DFT results

Task: estimate the PBE+D3 result for 2H-SiC(11-20) surface (4.6-Å-thick slab passivated with hydrogen).
Answer: ionization potential 5.50 eV

Task: estimate the DFT (LDA) result for In4O3Te3(010) surface [Cm, No. 8] (4.2 Å thick film).
Answer: ionization potential 5.67 eV

Task: estimate the DFT-r2SCAN result for the (110) surface of Ca3CdO4 [P4/mmm] (9.5 Å film).
Answer: ionization potential 4.26 eV

Q: What does PBE+D3(BJ) give for a sheet of In4Se3S [Cm] (2 layers) (remark: doubtful)?
A: The ionization potential is 5.66 eV.

Q: What does DFT-PBEsol give for a two-dimensional crystal of SnSSe?
A: The ionization potential is 6.14 eV.

Q: What does DFT (LDA) give for a (0001)-oriented surface of InCu3O2 (indium copper oxide) [R-3m, No. 166] (6.5 Å thick film)?
A: The ionization potential is 5.01 eV.

Task: estimate the HSEsol result for a two-dimensional crystal of Sb2S2BrI.
Answer: ionization potential 6.20 eV

Q: What does DFT-PBEsol give for α-quartz SiO2(0001) surface (9.1 Å thick film)?
A: The ionization potential is 8.38 eV.
Experiment gives SiO2 (amorphous) an ionisation energy of 9.4 eV.

Task: estimate the DFT-r2SCAN result for a slab cut parallel to the (11-20) plane of ScYN2 (scandium yttrium nitride) (thickness t ≈ 8 Å).
Answer: ionization potential 3.09 eV

Task: estimate the DFT-PBE result for a (001)-oriented surface of InGaAlN3 (indium gallium aluminum nitride) [P21, No. 4] (4.9 Å thick film).
Answer: ionization potential 5.76 eV

Task: estimate the DFT (LDA) result for ordered Hf0.5Zr0.5O2(100) surface [Pmmn, No. 59] (7.2 Å thick film).
Answer: ionization potential 6.31 eV

Q: What does LAK give for a two-dimensional crystal of WSeS (remark: doubtful)?
A: The ionization potential is 5.21 eV.

Q: What does DFT-PBEsol give for a (100)-oriented surface of Li2CrF6 (lithium chromium fluoride) [P42/mnm, No. 136] (4.6 Å thick film)?
A: The ionization potential is 7.60 eV.

Task: estimate the DFT (LDA) result for a two-dimensional crystal of 3R-MoS2 (2 layers thick) (remark: doubtful).
Answer: ionization potential 5.49 eV
Measurements on MoS2 (2H monolayer, P63/mmc) find an ionisation energy of 6.02 eV (monolayer, UPS).

Task: estimate the HSE06@PBE result for the (001) surface of orthorhombic Ag2SO4 [Fddd] (15.3 Å film).
Answer: ionization potential 7.43 eV

Q: What does DFT-PBEsol give for β-Si3N4(0001) surface [P63/m, No. 176] (5.9 Å thick film)?
A: The ionization potential is 6.21 eV.

Q: What does DFT (LDA) give for the (110) surface of HfSiO4 [I41/amd] (7.0 Å film)?
A: The ionization potential is 8.09 eV.

Task: estimate the DFT-PBE result for the (11-20) surface of CdZnO2 [P3m1] (5.2 Å film).
Answer: ionization potential 5.81 eV

Task: estimate the DFT-r2SCAN result for ordered Mg0.5Cd0.5S(11-20) surface [R-3m, No. 166] (7.6 Å thick film).
Answer: ionization potential 5.42 eV

Task: estimate the HSE03 result for GeSi2N4(010) surface [P21/m, No. 11] (7.4 Å thick film).
Answer: ionization potential 6.45 eV

Task: estimate the DFT-PBE result for a two-dimensional crystal of Bi2Te3 (bismuth telluride).
Answer: ionization potential 5.44 eV

Q: What does DFT-HSE06 give for a two-dimensional crystal of CrSBr [Pmmn, No. 59] (1 layer thick)?
A: The ionization potential is 7.01 eV.

Q: What does PBE0@PBE give for a two-dimensional crystal of ordered W0.5Mo0.5S2 [Pmma, No. 51] (1 layer thick)?
A: The ionization potential is 6.39 eV.

Task: estimate the HSE06@PBE result for a two-dimensional crystal of SnGeBi4Te8 [P-1, No. 2] (2 layers thick).
Answer: ionization potential 5.15 eV

Task: estimate the HSE06@PBE result for the (11-20) surface of ferroelectric LiNbO3 [R3c] (5.2 Å film).
Answer: ionization potential 7.95 eV

Q: What does r2SCAN+rVV10 give for a two-dimensional crystal of ordered In0.5Ga0.5Se [Cm, No. 8] (1 layer thick)?
A: The ionization potential is 6.25 eV.

Task: estimate the DFT-PBEsol result for a (001)-oriented surface of CsBaI3 (cesium barium iodide) [Pnma, No. 62] (10.1 Å thick film).
Answer: ionization potential 5.58 eV

Q: What does DFT-PBE give for a (11-20)-oriented surface of YAlO3 (yttrium aluminum oxide) [R-3c, No. 167] (5.3 Å thick film)?
A: The ionization potential is 6.23 eV.

Task: estimate the DFT-r2SCAN result for the (001) surface of TiO2 [Pnma] (9.0 Å film).
Answer: ionization potential 6.91 eV
As measured, TiO2 (P42/mnm) has an ionisation energy of 7.36 eV (single crystal, (001) face, photoelectron spectroscopy).

Q: What does DFT-PBEsol give for ordered In0.4Ga0.6As(11-20) surface [R3m, No. 160] (4.1 Å thick film)?
A: The ionization potential is 5.21 eV.

Q: What does DFT-PBE give for zinc-blende AlN(110) surface (6.2 Å thick film)?
A: The ionization potential is 5.72 eV.
When AlN (P63mc) is measured, the ionisation energy is 9.5 eV (air-exposed epitaxial film, unchanged after sputter and anneal, synchrotron ARUPS).

Q: What does DFT-PBE give for zinc-blende CdO(110) surface (9.0 Å thick film)?
A: The ionization potential is 5.63 eV.